W2Mo2NbCrC6 [Cm] (-2.4% (001) biaxial strain) was studied in PBEsol, where its volume equals 9.8 Å³/atom.
Measurements on SnSe2 (P-3m1) at ambient pressure find a volume of 25.74 Å³/atom (diffraction). Within r²SCAN+D3(BJ), 18R-stannic selenide (P = 2 GPa) is found to have a volume of 24.8 Å³/atom.
Within r²SCAN, Sc8SnP6 [R-3] (at 1.5 GPa) is found to have a volume of 21.3 Å³/atom.
Within PBEsol, Ta3Mn8Zn [P3m1] is found to have a volume of 12.4 Å³/atom.
Within AM05, Ti2ZnGa [P4/mmm] (+2.4% (001) biaxial strain) is found to have a volume of 15.2 Å³/atom.
In the lab, unstrained Cu2HgGeS4 (I-42m) shows a volume of 19.84 Å³/atom (diffraction). Within HSE06, stannite-type Cu2HgGeS4 (-2% [100] uniaxial strain) is found to have a volume of 20.1 Å³/atom.
Within r²SCAN, tetragonal copper cadmium germanium selenide (+1% (001) biaxial strain) is found to have a volume of 23.3 Å³/atom.
Experimentally, C4H4N8O2 (P21/c) at ambient pressure has a volume of 10.03 Å³/atom (153 K, diffraction). C4H4N8O2 [P21/c] (P = 4.5 GPa) was studied in rVV10, where its volume equals 8.6 Å³/atom.
TaIr3Mg2 [P4/mmm] (P = 5 GPa) was studied in PET-MAD-S 1.6 (machine-learned potential), where its volume equals 15.0 Å³/atom.
Nb15Mn [Cmmm] was studied in PBEsol, where its volume equals 17.0 Å³/atom.
NpAlGa [P6/mmm] (P6/mmm order with 40% unlike pairs) was studied in PBEsol, where its volume equals 18.0 Å³/atom.
ordered In0.75Ga0.25P [I-42m] was studied in HSE06, where its volume equals 24.2 Å³/atom.